With HSE, we obtain for Ag2Se2O7 [No. 12] a calculated E_g of 1.96 eV.

Calculations on beta-YbAlB4 with r²SCAN yield a cell volume per atom of 9.9 Å^3/atom. Experimentally, YbAlB4 (Pbam) has a volume of 9.93 Å³/atom (298 K, diffraction).

With r²SCAN, we obtain for TaNb2Ir [No. 40] a DOS(E_F) of 0.44 per eV per atom.

With r²SCAN, we obtain for AuInSn [Pnma] a closest Au–Sn contact distance of 2.85 angstrom and a closest Au–In contact distance of 2.87 angstrom.

Calculations on Sc6MoBi2 [P-62m] with r²SCAN yield a reflectance dip wavelength of 550 nm and a reflectivity at the dip wavelength of 43 %.

Calculations on MgAg3Ga2 [No. 65] with r²SCAN yield a formation energy of -0.04 eV/atom.

With r²SCAN, we obtain for LaCeH2Te2 [No. 187] a cell volume per atom of 22.6 Å^3/atom.

Calculations on KClO2 [Cmcm] with HSE yield a calculated E_g of 3.97 eV.

Calculations on Ba4FeTa10O30 [No. 44] with HSE yield a largest absolute integrated magnetization in any Fe atomic sphere of 3.53 Bohr magnetons.

With r²SCAN, we obtain for CuZnPdO4 [No. 74] a magnetic moment of 0.00 μB/atom.

Calculations on La3Au2Al7 [No. 166] with r²SCAN yield a density of states at the Fermi energy including spin-orbit interaction of 0.44 per eV per atom.

Calculations on La6Rh3Au [No. 11] with r²SCAN yield a Bader partial charge averaged over La sites of 1.20 e, a Bader partial charge averaged over Rh sites of -1.87 e and a Bader partial charge averaged over Au sites of -1.63 e.

Calculations on Sc3BiPO [P21/m] with r²SCAN yield a mean interband ε″ (800–2500 nm) of 9.7.

With r²SCAN, we obtain for La4Al2S [C2/m] a plasma energy of 2.25 eV, a root-mean-square Fermi velocity of 2.83 ×10⁵ m/s, a ρ·λ of 29.2 ×10⁻¹⁶ Ω m², a lowest plasma frequency ω_p of 1.95 eV, a ħω_p (max) of 2.47 eV and a resistivity × MFP along the best axis of 24.0 ×10⁻¹⁶ Ω m².

Calculations on P4O6S4 [I-4c2] with r2SCAN+rVV10 yield an elastic constant C11 of 19.1 GPa, an elastic constant C12 of 5.9 GPa, an elastic constant C13 of 5.6 GPa, an elastic constant C33 of 19.0 GPa, an elastic constant C44 of 5.4 GPa and an elastic constant C66 of 8.8 GPa.

Calculations on La2Ag4In5 [No. 71] with r²SCAN yield a real relative permittivity (n² − k²) at 633 nm of -8.2 and an imaginary part of the dielectric function at 633 nm of 24.

With r²SCAN, we obtain for Rb4PbPa3O12 [No. 229] a DOS(E_F) of 0.51 per eV per atom.

With r2SCAN+U, we obtain for Co6OF11 [No. 38] a valence band effective density of states N_v at 300 K of 1.3e+21 per cm³, a separation of the two highest valence bands in the VBM spin channel of 0.00 eV and an energy separation between the spin-up and spin-down valence-band maxima of 0.06 eV.

With r²SCAN, we obtain for Ti4Ni4Ge7 [No. 139] an imaginary part of the dielectric constant due to interband transitions at 0.5 eV of 62, an imaginary part of the dielectric constant due to interband transitions at 0.75 eV of 47, an imaginary part of the dielectric constant due to interband transitions at 1 eV of 40, an imaginary part of the dielectric constant due to interband transitions at 1.25 eV of 29, an imaginary part of the dielectric constant due to interband transitions at 1.5 eV of 24 and an imaginary part of the dielectric constant due to interband transitions at 2 eV of 17.

With r²SCAN, we obtain for CsHgAsO4 [No. 11] an energy separation ΔE to the next valence band of 0.14 eV.

With HSE, we obtain for C10H7F3O3 [No. 2] a calculated E_g of 3.77 eV.

Calculations on Ba2HfIrO6 [No. 166] with HSE yield a largest absolute integrated magnetization in any Ir atomic sphere of 0.52 Bohr magnetons.

Calculations on Nb3BP [No. 63] with r²SCAN yield a worst-axis ρ_0λ of 15.5 ×10⁻¹⁶ Ω m².

Calculations on Y2CrCoSi2C [No. 8] with r²SCAN yield a formation energy of -0.63 eV/atom.

With r²SCAN, we obtain for Y8CAs4S3 [No. 166] a DOS(E_F) of 0.21 per eV per atom.

Calculations on Li2CuBr3 [No. 44] with r²SCAN yield a conduction-band effective mass of 0.36 m_0.

With r²SCAN, we obtain for TcRu [No. 187] a real relative permittivity (n² − k²) at 633 nm of 11 and an imaginary part of the dielectric function at 633 nm of 49.

Calculations on C14H19NO5 [P1] with HSE yield a calculated smallest direct gap of 4.62 eV and a calculated band-gap energy (incl. SOC) of 4.62 eV.

With r²SCAN, we obtain for Y5Ag2In4 [No. 55] a DOS(E_F) of 0.62 per eV per atom.

Calculations on Zr2Co3Si5 [Ibam] with r²SCAN yield a cell volume per atom of 13.6 Å^3/atom.

Calculations on YbNi4Au [F-43m] with r²SCAN yield a N_5d(E_F) of Yb in states/(eV·Yb atom) of 0.48, a N_4f(E_F) of Yb in states/(eV·Yb atom) of 4.00, a N_3d(E_F) of Ni in states/(eV·Ni atom) of 1.07 and a N_5d(E_F) of Au in states/(eV·Au atom) of 0.10.

Calculations on CrNbO4 [No. 13] with r2SCAN+U yield an average on-site plus induced spin moment μ_s per Cr of 3 Bohr magnetons.